Simulation summary

Sr3HfAl2O9 in P-3m1 by DFT-PBEsol => formation energy -2.9 eV/atom
Ta2Te3 in C2/m, two-dimensional structure, 2-layer stack by HISS => vacuum work function 4.9 eV
ZrIr5P in P4/mmm, Na substituting for Zr, 1 in 4 by DFT-PBEsol => energy of substitution 6.1 eV
In2BP3 in I-4m2 by DFT-PBEsol => stiffness matrix element C33 156.3 GPa, stiffness matrix element C44 49.41 GPa, Poisson's ratio from the Hill-averaged bulk and shear moduli 0.297, Vickers hardness (empirical model) 6.161 GPa, longitudinal sound velocity v_l (polycrystalline) 5.532 km s⁻¹, polycrystalline transverse sound velocity 2.975 km s⁻¹
ScNi3B2 in Imma, neutral Ni monovacancy (4-fold site), 36-atom simulation cell, with respect to the elemental phases by SOGGA11 (remark: doubtful: it includes the strain energy of another functional's geometry) => energy of formation 1.5 eV
Ca2Cu4ZnGe3 in P-4m2, neutral Ge-on-Ca antisite defect, 30-atom simulation cell, with respect to the elemental phases by PET-MAD-S 1.6 (machine-learned potential) => energy of formation 3.4 eV
KLa2MnO5 in Immm by r²SCAN+rVV10 => total magnetic moment per atom 0.4 Bohr magnetons per atom
La5AgS8 in I-4, neutral S monovacancy (site 2 of 2), 28-atom simulation cell, with respect to the elemental phases by DFT-PBEsol => energy of formation 3.1 eV
Mn3Co5Ni2 in P4/mmm, (110) face, 6.9 Å slab by DFT-PBEsol (remark: not the ground state) => mean NN distance 2.424 Å, slab thickness between the outermost nuclei 6.142 Å, shortest interatomic contact 2.383 Å
Ba2Ga3Si in P-6m2, neutral Ba interstitial, 24-atom host supercell by DFT (LDA) => DOS within ~0.4 eV of E_F 0.471 states/eV per atom
SmPt2Ge2 in P4/nmm by PBEsol+SOC => DOS within ~0.2 eV of E_F 2.032 states/eV per atom, largest local magnetic moment (spin contribution) 5.342 μ_B, max. abs. orbital moment on a single atom 2.002 μ_B
C1b MnPtSn by TM => average volume per atom 19 Å3/atom; vs experimental value: volume 20.47 Å³/atom (diffraction)
Mg4PtSi2 in R-3m by DFT-r2SCAN => DOS within ~0.2 eV of E_F 0.355 states/eV per atom
CrPt7 in Fm-3m by DFT (LDA) (remark: doubtful: it includes the strain energy of another functional's geometry) => formation energy -0.1 eV/atom
TiCo6Al5 in Cmmm, neutral Al vacancy (site 2 of 3), 36-atom cell, from the pure elements by DFT-PBEsol => energy of formation 3.2 eV
SrMg4La5 in P4/mmm, neutral Mg vacancy (site 1 of 2), 40-atom cell by r²SCAN+SOC => DOS within ~0.4 eV of E_F 1.175 states/eV per atom